Calculated properties

CsAsF4 (space group C2) by PET-MAD-S 1.6 (machine-learned potential) -> mean atomic volume 21.3 A^3/atom [experiment: CsAsF4 (P21): volume 21.10 Å³/atom (diffraction)]
Fe5Pt3 (space group P4/mmm) by PBEsol -> mean atomic volume 12.9 A^3/atom